r²SCAN run on W2MoN3 (Imm2, #44), (001) plane strained biaxially by +2.4% finished: mean atomic volume = 10.5 Å³ per atom
GGA-PBEsol run on BaSnGe3O9 (P-6c2, #188), at 16 GPa finished: mean atomic volume = 13.5 Å³ per atom; vs experiment: BaSnGe3O9 (P-6c2) at ambient pressure: volume 15.04 Å³/atom (diffraction)